{"formula": "Pt3Ru2", "sg": "No. 166", "xc": "SevenNet-0 (machine-learned potential)", "single-crystal elastic constant C44 [GPa]": 53.66, "largest normal-mode wavenumber at the simulation cell's Brillouin-zone center [cm^-1]": 217.9, "Poisson's ratio ν_H in the Hill approximation": 0.380, "polycrystalline longitudinal sound velocity [km s⁻¹]": 4.407, "aggregate shear-wave velocity V_S [km s⁻¹]": 1.942, "θ_D from elastic constants [K]": 264.1}
{"formula": "BiHfSb", "sg": "No. 129", "case": "superlattice with 1/1 periodicity", "xc": "PET-MAD-S 1.6 (machine-learned potential)", "single-crystal elastic constant C44 [GPa]": 23.28, "largest normal-mode wavenumber at the simulation cell's Brillouin-zone center [cm^-1]": 159.0, "Poisson's ratio ν_H in the Hill approximation": 0.327, "polycrystalline longitudinal sound velocity [km s⁻¹]": 3.431, "aggregate shear-wave velocity V_S [km s⁻¹]": 1.738, "θ_D from elastic constants [K]": 195.6}
{"formula": "wurtzite GaAs", "sg": "P63mc", "expt.": "GaAs (F-43m): Poisson's ratio = 0.24, Knoop hardness = 7.35 GPa (Knoop microindentation), longitudinal speed of sound = 5.24 km/s, transverse speed of sound = 3.35 km/s (300 K); GaAs (zinc blende, F-43m): Debye temperature = 348 K (from elastic constants)", "xc": "GFN1-xTB (tight binding)", "single-crystal elastic constant C44 [GPa]": 22.59, "Poisson's ratio ν_H in the Hill approximation": 0.274, "calculated Vickers hardness (empirical relation) [GPa]": 4.365, "polycrystalline longitudinal sound velocity [km s⁻¹]": 4.316, "aggregate shear-wave velocity V_S [km s⁻¹]": 2.408, "θ_D from elastic constants [K]": 276.4}
{"formula": "SrGeN", "sg": "No. 129", "xc": "MACE-MPA-0 (machine-learned potential)", "single-crystal elastic constant C44 [GPa]": 15.69, "largest normal-mode wavenumber at the simulation cell's Brillouin-zone center [cm^-1]": 710.1, "Poisson's ratio ν_H in the Hill approximation": 0.286, "polycrystalline longitudinal sound velocity [km s⁻¹]": 4.287, "aggregate shear-wave velocity V_S [km s⁻¹]": 2.348, "θ_D from elastic constants [K]": 291.3}
{"formula": "Lu2H2ClI3", "sg": "No. 156", "xc": "MACE-MPA-0+D3(BJ) (machine-learned potential)", "single-crystal elastic constant C44 [GPa]": 7.67, "largest normal-mode wavenumber at the simulation cell's Brillouin-zone center [cm^-1]": 1133, "Poisson's ratio ν_H in the Hill approximation": 0.224}
{"formula": "In4CoFe3", "sg": "No. 123", "xc": "SevenNet-l3i5 (machine-learned potential)", "single-crystal elastic constant C44 [GPa]": 62.98, "largest normal-mode wavenumber at the simulation cell's Brillouin-zone center [cm^-1]": 203.4, "Poisson's ratio ν_H in the Hill approximation": 0.410}
{"formula": "MgMoZrC", "sg": "No. 186", "xc": "PET-OMat-S (machine-learned potential)", "single-crystal elastic constant C44 [GPa]": 44.14, "largest normal-mode wavenumber at the simulation cell's Brillouin-zone center [cm^-1]": 595.0, "Poisson's ratio ν_H in the Hill approximation": 0.270, "polycrystalline longitudinal sound velocity [km s⁻¹]": 5.379, "aggregate shear-wave velocity V_S [km s⁻¹]": 3.020, "θ_D from elastic constants [K]": 393.6}
{"formula": "germanium disulphide", "sg": "No. 122", "expt.": "GeS2 (amorphous): Debye temperature = 170 K (low-temperature limit)", "xc": "r2SCAN", "single-crystal elastic constant C44 [GPa]": 28.76, "Poisson's ratio ν_H in the Hill approximation": 0.224, "polycrystalline longitudinal sound velocity [km s⁻¹]": 3.844, "aggregate shear-wave velocity V_S [km s⁻¹]": 2.293, "θ_D from elastic constants [K]": 261.6}